Calculated properties

Calculations on the barium strontium lead iodide BaSr2PbI8 [P2/m] with r2SCAN+rVV10 yield a V/N of 47.1 Å³/atom.

With r2SCAN meta-GGA, we obtain for L21 Ru2NbAl a V/N of 14.6 Å³/atom. When it is measured, the volume is 14.43 Å³/atom (diffraction).

With r2SCAN meta-GGA, we obtain for the ytterbium magnesium ruthenium hydride YbMg2RuH8 [P-3m1] a V/N of 9.3 Å³/atom.

With r2SCAN meta-GGA, we obtain for the Y-Ru-Rh compound Y2Ru3Rh [R-3m] a V/N of 17.6 Å³/atom.

With r2SCAN meta-GGA, we obtain for Y4NBr2Cl3 [C2/m] a V/N of 23.8 Å³/atom.

Calculations on the La-Pd-Al-Sn compound La2Pd4AlSn3 [P-4m2] with r2SCAN meta-GGA yield a V/N of 22.0 Å³/atom.

Calculations on the Rh-Pd-Al compound Rh3PdAl4 [P4/mmm] with r2SCAN meta-GGA yield a V/N of 13.5 Å³/atom.

With r2SCAN meta-GGA, we obtain for CrPd6Bi [P4/mmm] a V/N of 16.0 Å³/atom.

With r2SCAN+rVV10, we obtain for Ba6Bi2SbAt3 [C2/m] a V/N of 47.2 Å³/atom.

With r2SCAN+rVV10, we obtain for C28H28N2NiO2S4 [P-1] a V/N of 10.2 Å³/atom.

With r2SCAN meta-GGA, we obtain for the Ba-Sr-Mg compound Ba4Sr3Mg2 [C2/m] a V/N of 51.5 Å³/atom.

Calculations on the barium silver plutonium sulfide Ba3AgPuS6 [R-3c] with r2SCAN+rVV10 yield a V/N of 26.9 Å³/atom.

With r2SCAN meta-GGA, we obtain for the Ag-Ga-Al compound Ag8GaAl2 [C2/m] a V/N of 16.7 Å³/atom.

Calculations on Rb3UI2Cl6 [C2/m] with r2SCAN+U yield a V/N of 40.0 Å³/atom.

With r2SCAN meta-GGA, we obtain for the scandium hafnium iridium boride Sc2HfIr5B2 [P4/mbm] a V/N of 14.2 Å³/atom.

Calculations on IrPd4Pt4 [I4/mmm] with r2SCAN meta-GGA yield a V/N of 15.0 Å³/atom.

With r2SCAN+U, we obtain for the copper manganese gallium oxide CuMnGaO4 [P4122] a V/N of 10.3 Å³/atom.

With r2SCAN meta-GGA, we obtain for the yttrium rhodium gallium silicide YRh2GaSi [P4/nmm] a V/N of 16.9 Å³/atom.

With r2SCAN+U, we obtain for hexavanadium tridecaoxide [C2/m] a V/N of 11.4 Å³/atom. In experiments on it, the volume is 11.49 Å³/atom (diffraction).

With r2SCAN+rVV10, we obtain for C12H14N2O2S4 [P21/c] a V/N of 10.6 Å³/atom. In experiments on C12H14N2O2S4 (P21/c), the volume is 11.36 Å³/atom (296 K, diffraction).

With r2SCAN+rVV10, we obtain for the cesium rubidium tungsten selenide CsRbWSe4 [P21/m] a V/N of 34.6 Å³/atom.

Calculations on Tl2USe2S2 [Immm] with r2SCAN+rVV10 yield a V/N of 27.7 Å³/atom.

Calculations on the lithium barium antimonide LiBaSb [P63/mmc] with r2SCAN+rVV10 yield a V/N of 31.6 Å³/atom. Experimentally, LiBaSb (P63/mmc) has a volume of 31.22 Å³/atom (293 K, diffraction).

Calculations on the Ca-V-Ga compound CaV2Ga4 [I4/mmm] with r2SCAN meta-GGA yield a V/N of 16.8 Å³/atom.

Calculations on the rubidium palladium platinum arsenide Rb4PdPtAs2 [C2/m] with r2SCAN+rVV10 yield a V/N of 29.7 Å³/atom.

Calculations on Ni6GeSi [P4/mmm] with r2SCAN meta-GGA yield a V/N of 10.7 Å³/atom.

Calculations on BaCaMg2Rh [P4/mmm] with r2SCAN meta-GGA yield a V/N of 29.6 Å³/atom.

With r2SCAN meta-GGA, we obtain for the Sr-Pd-Ag-Sn compound Sr2Pd4AgSn3 [P-4m2] a V/N of 22.9 Å³/atom.

Calculations on LaNiRhSnAs [P4/nmm] with r2SCAN meta-GGA yield a V/N of 19.5 Å³/atom.

With r2SCAN meta-GGA, we obtain for SrAg4Sb2 [R-3m] a V/N of 23.6 Å³/atom. When SrAg4Sb2 (R-3m) is measured, the volume is 23.19 Å³/atom (295 K, diffraction).

Calculations on VNi4Pt3 [I4/mmm] with r2SCAN meta-GGA yield a V/N of 12.6 Å³/atom.

Calculations on C14H18Cl2HgN2 [P-4b2] with r2SCAN+rVV10 yield a V/N of 10.2 Å³/atom.